Calculated properties

r2SCAN run on YCrB4 (space group Pbam, No. 55), (0 4 1) surface finished: surface energy γ = 2.59 J/m^2
r2SCAN run on Fe7Ir (space group Im-3m) finished: volume = 12.2 Å^3/atom
r2SCAN run on Fe2Rh5Si (space group Pbam, No. 55) finished: B0 = 236 GPa
HSE06 run on LaCoN3 (space group P4bm, No. 100) finished: calculated energy band gap = 0.00 eV
r2SCAN, from the Fermi surface run on Pd4InGe (space group Pmc2_1, No. 26) finished: mean free-carrier plasma frequency ωpl = 3.52 eV
HSE06+D3 run on ZnAlON (space group Pca21) finished: calculated energy band gap = 3.77 eV
HSE06 run on Tb2(CN2)NBr (space group Cmmm, No. 65) (remark: 4f levels left out) finished: calculated energy band gap = 2.73 eV
PBEsol run on trigonal SrGe2 finished: ρel-ph (T = 300 K, lowest-resistivity direction) = 35.31 uOhm cm, electrical resistivity anisotropy ratio (max/min) = 2.84, phonon-limited electrical resistivity at 77 K from the Ziman formula = 7.89 uOhm cm, temperature coefficient of the phonon-limited resistivity at 300 K = 0.356 % per K, electron momentum relaxation time at 300 K (Drude model) = 23.6 fs, DFT-PBEsol intraband plasma frequency = 2.14 eV
r2SCAN run on Sc5BS4 (space group I4/m, No. 87) finished: net magnetization = 0.00 μB per atom
HSE06 run on Bi4Si3O12 (space group I-43d, No. 220) finished: calculated minimum direct energy gap = 5.40 eV, calculated Eg^SOC = 4.72 eV; vs experiment: optical gap = 4.35 eV (single crystal, transmission cut-off wavelength)
DD-r2SCANH with spin-orbit coupling run on Ga2SiTe (space group P-4m2, No. 115) finished: DD-r2SCANH minimum direct gap minus fundamental gap = 0.87 eV
PBEsol, with the gap widened to HSE06's run on Cs2RbErO3 (space group C2/m, No. 12) (remark: 4f levels left out) finished: electronic dielectric constant with a scissor shift to the HSE06 band gap = 3.0, static permittivity εs (HSE06-corrected band gap) = 14.0
HSE06, on the structure from r2SCAN run on Ti2SnO6 (space group P-31m) finished: ion-clamped dielectric constant from the HSE06 hybrid functional = 5.12
HSE06 run on BaSi4O9 (space group P321, No. 150) finished: calculated energy band gap = 6.45 eV
r2SCAN run on Pt8In2P (space group P4/mmm, No. 123), (1 1 2) surface finished: WF = 5.01 eV
r2SCAN run on Dy2Fe5B4 (space group Fmmm, No. 69) finished: shear modulus G = 91 GPa, elastic modulus = 231 GPa
HSE06+D3 run on CaSn2O3 (space group Pnma, No. 62) finished: ΔHf = -1.91 eV atom⁻¹
r2SCAN run on Al5Te4Se4 (space group F-43m), (100) surface finished: surface energy γ = 0.07 J/m^2
r2SCANh run on Ca4AsCl5 (space group C2/m, No. 12) finished: volume = 28.1 Å^3/atom
r2SCANh run on CsAg3Se2 (space group C2/m, No. 12) finished: ΔHf = -0.58 eV atom⁻¹
r2SCAN+rVV10 run on NaInSe2 (space group R-3m, No. 166) finished: volume = 23.7 Å^3/atom; vs experiment: volume = 23.79 Å³/atom (diffraction)
r2SCAN, intrinsic part, bands filled at 300 K run on Mo3Re2C (space group P4132) finished: σSH (r2SCAN, spin ∥ spin current) = 0 ħ/e S/cm, spin Hall conductivity σSH from the r2SCAN meta-GGA = -63 ħ/e S/cm
r2SCAN+rVV10 run on Ti2BN (space group Cmcm), (010) surface finished: surface energy γ = 2.28 J/m^2
Boltzmann equation in the hybrid HSE06 run on SnGeSi2 (space group I-42d, No. 122) finished: HSE06 BTE fraction of phonon thermal conductivity arising from intermode tunneling at 300 K = 0.35 %, anisotropy factor κ_lat(max)/κ_lat(min) at T = 300 K from the BTE with the HSE06 hybrid functional = 1.12, HSE06 Boltzmann-transport lattice thermal conductivity κl along the poorest-conducting direction at 300 K = 52.78 W/mK, average phonon linewidth as a percentage of frequency at 300 K from a BTE calculation at the HSE06 level = 0.18 %, HSE06 lattice thermal conductivity κ_lat at 300 K, averaged over x, y and z = 57.0 W/mK